DFT results

zinc-blende Si0.5Ge0.5, +1.6% biaxial strain in the (110) plane
functional: DFT (PBEsol)
volume: 21.8 Å³ per atom

Cd1 Mg1 Te3 Zn1 (P3m1)
functional: DFT (PBE)
volume: 33.4 Å³ per atom

Co3 Ge4 Ni4 (P3m1), -1% biaxial strain in the (11-20) plane
functional: DFT (PBEsol)
volume: 11.7 Å³ per atom

sinoite (Si2N2O)
functional: MACE-MPA-0 (machine-learned potential)
volume: 12.2 Å³ per atom
experiment: volume 11.82 Å³/atom (diffraction)

stannite-type Cu2ZnSnSe4, -1.6% biaxial strain in the (110) plane
functional: MACE-MPA-0 (machine-learned potential)
volume: 23.5 Å³ per atom
experiment: unstrained Cu2ZnSnSe4 (I-42m): volume 22.93 Å³/atom (diffraction)

As1 Ga1 P1 Tl1 (I-4m2)
functional: MACE-MPA-0 (machine-learned potential)
volume: 25.7 Å³ per atom

Al5 Cu3 Pt2 (P4/mmm), -0.75% biaxial strain in the (001) plane
functional: DFT (PBE)
volume: 13.9 Å³ per atom

As2 K2 S6 Sn1 (P-3), +0.75% uniaxial strain along [11-20]
functional: DFT (PBE)
volume: 27.2 Å³ per atom
experiment: unstrained As2 K2 S6 Sn1 (P-3): volume 25.59 Å³/atom (293 K, diffraction)